crystal, symmetry, system, theory, remark, ΔHf [eV per atom], experimental value
AlB₃N₄, P-6m2, -, PET-OMat-S (machine-learned potential), doubtful: it includes the strain energy of another functional's geometry, -0.63, -
In2B2N3As, P-6m2, -, DFT (LDA), -, 0.48, -
PbBiSbTe₄, I-4m2, -, MACE-MPA-0 (machine-learned potential), -, -0.16, -
TlLi3Se2, Cmme, -, DFT-PBEsol, -, -0.67, -
InGa₂AlO₆, Cm, -, DFT-PBE, -, -2.03, -
Ti₃Si₃N₈, P-6, -, DFT-PBE, -, -1.07, -
klockmannite CuSe, P6₃/mmc, -, r2SCAN+D3(BJ), -, -0.16, formation enthalpy -39.5 kJ/mol (298 K)
LiSbZr₂O₆, P4/mmm, -, DFT-PBE, -, -2.28, -
BaY₂CuO₅, Immm, -, DFT-PBEsol, -, -2.75, "BaY2CuO5 (orthorhombic Pnma): formation enthalpy -2656 kJ/mol (298 K, dissolution calorimetry)"
HgSnF₆, P4/mmm, -, SevenNet-l3i5 (machine-learned potential), doubtful: it includes the strain energy of another functional's geometry, -1.98, -
WMo₂CrN₄, P-3m1, -, DFT (LDA), -, -0.79, -
2H-SiC, -, input structure: wurtzite (B4), r2SCAN+D4, doubtful: it includes the strain energy of another functional's geometry, -0.38, "SiC (phase not stated): formation enthalpy -65.3 kJ/mol, or -0.338 eV/atom (298 K)"
TaWSe₄, P-3m1, -, PBE+D3(BJ), -, -0.67, -
AuCuPtSn, F-43m, -, DFT-PBEsol, doubtful: it includes the strain energy of another functional's geometry, -0.13, -
Mn₂IrPd, P4/mmm, -, optB86b-vdW, doubtful: it includes the strain energy of another functional's geometry, -0.15, -
In₂AlN₃, Cm, -, revPBE, doubtful: it includes the strain energy of another functional's geometry, -0.29, -
YSc2N3, P-3m1, -, DFT-PBEsol, -, -2.24, -
K₅Cl₃Br₂, R-3m, -, DFT-PBEsol, -, -1.93, -
In₃AlB₂N₆, P31m, -, DFT (LDA), -, -0.40, -
PbGeSSe, R3m, -, PET-OMAD-S (machine-learned potential), -, -0.38, -
In₄GaSb₂As₃, R3m, -, DFT-PBE, doubtful: it includes the strain energy of another functional's geometry, -0.18, -
VSnS2Se2, P3m1, -, PBE+D3(BJ), -, -0.53, -
In₂AlBN₄, Pm, -, SCAN, doubtful: it includes the strain energy of another functional's geometry, -0.47, -
MoVS₂Se₂, P3m1, -, PBE+D3(BJ), -, -0.84, -